First-principles data

crystal; space group; system; theory; remark; calculated energy gap [eV]; expt.
PbB2O3F2; P31m, trigonal; -; PBEsol; -; 5.3; -
Ti2Fe; I4/mmm, tetragonal; -; rMS-RPBEl; -; 0.0; -
Ti2Pd2GaSb; I-42d; -; HSE06; -; 0.9; -
(001)-oriented Ba2NbN3 surface; C2/c, monoclinic; 13.1 Å film; PBEsol; -; 1.8; -
(110)-oriented Sr2SnO4 surface; Cmce, orthorhombic; 13.0 Å film; HSE06; -; 4.0; bulk Sr2SnO4 (Cmce): optical gap = 4.6 eV (roughly, at an unstated temperature, by optical absorption)
SrCaAu2Ga2; C2/m, monoclinic; -; SOGGA; -; 0.0; -
(10-10)-oriented ScMnGe surface; P-62m, hexagonal; 5.6 Å film; r²SCAN; -; 0.0; -
Ti3TaNb2Ru6; P-3m1, trigonal; -; HSE06; -; 0.0; -
V3PO7; -; thin (11-20)-oriented layer, about 8 Å thick (on the ordered crystal's own axes), with Ti for the outermost V; HISS; -; 3.0; -
Fe5Ni; C2/m; (010) surface, 7.3 Å film; PBEsol; not the ground state; 0.0; -
(100)-oriented TaWN surface; P4/nmm, tetragonal; 7.7 Å film; HSE12s; -; 0.0; -
Ti2ZnGe3; -; (110) film, about 8 Å thick (on the ordered crystal's own axes); HISS; -; 0.0; -
(110)-oriented GaTaO4 surface; C2/m, monoclinic; 3.6 Å film; HSE12s; -; 5.5; bulk GaTaO4 (P2/c): band gap = 4.61 eV (powder, diffuse reflectance)
(100)-oriented Cd2SnGeAs4 surface; I-42m, tetragonal; 11.8 Å film; HSE06; -; 0.8; -
K2HfF6; P-62m; -; LDA; -; 7.2; -
CuInS2; Pnma; -; r2SCAN+D3(BJ); -; 0.8; CuInS2 (chalcopyrite, I-42d): band gap = 1.53 eV
Mo3GaB3; Imm2, orthorhombic; -; r²SCAN; -; 0.0; -
TlTaSe3; Pnma, orthorhombic; -; HSE06; -; 0.9; -
K4Na2PBi; Amm2; -; HSE06; -; 0.5; -
SrTiN2; P4/nmm; (100) surface, 17.3 Å film; vdW-DF3-opt2; -; 1.2; bulk SrTiN2 (P4/nmm): band gap = 1.63 eV (polycrystal, optical absorption edge)
(100)-oriented CaMgIn surface; P4/nmm, tetragonal; 13.3 Å film; HISS; -; 0.0; -
Po; Pm-3m; (311) surface, 11.9 Å film; SOGGA; -; 0.0; bulk Po (Pm-3m): band gap = 0 eV (metallic, no gap)
HgSnBi2; -; (11-20) film, about 9 Å thick ({110} on the underlying cubic axes); HSE06; -; 0.0; -
MgGeSbAs; I212121, orthorhombic; -; HSE12; -; 1.2; -